PET-OMat-S (machine-learned potential) predicts that Fe2SbTe (space group P-6m2) (remark: without LO-TO splitting) has a highest phonon wavenumber at q = 0 (without LO–TO splitting) of 199 cm-1.

PBE predicts that ClO4Tl (space group No. 216) (+1.5% equibiaxial strain in (001)) has a cell volume per atom of 20.1 Å3/atom. Measurements on unstrained ClO4Tl (F-43m) find a volume of 18.36 Å³/atom (diffraction).

LDA predicts that spinel CdCr2O4 (space group Fd-3m) (spins ferromagnetic) has a net spin moment of 0.86 μB/atom.

PBE predicts that O6PbSn2Sr (space group No. 121) (under uniaxial strain of -0.5% in the [110] direction) has an a of 5.744 Å, a lattice constant c of 8.392 Å, a density of 7.535 g cm⁻³, a mean NN distance of 2.191 Å, a min. Sn–1NN distance of 2.075 Å and a largest Sn–ligand distance in the first coordination shell of 2.099 Å.

PBEsol predicts that Si2CGe (space group Pmn21) (+0.75% biaxial strain in the (001) plane) has an a of 3.403 Å, a b of 7.231 Å, a lattice constant c of 4.845 Å, a density of 3.922 g cm⁻³, a mean NN distance of 2.023 Å and a min. C–1NN distance of 1.917 Å.

SevenNet-0 (machine-learned potential) gives CdO7Si2Sn (space group No. 5) a lowest optical phonon frequency at Γ (imaginary shown as negative) of 42.33 cm-1.

PBE gives Pb5CdS4Se2 (space group C2/m) a hole effective mass (harmonic mean over directions) of 0.260 mₑ.

PET-OMat-S (machine-learned potential) gives AlGaIn2S6 (space group No. 146) (R3-ordered, unlike-pair fraction 75%) a cell volume per atom of 20.5 Å3/atom.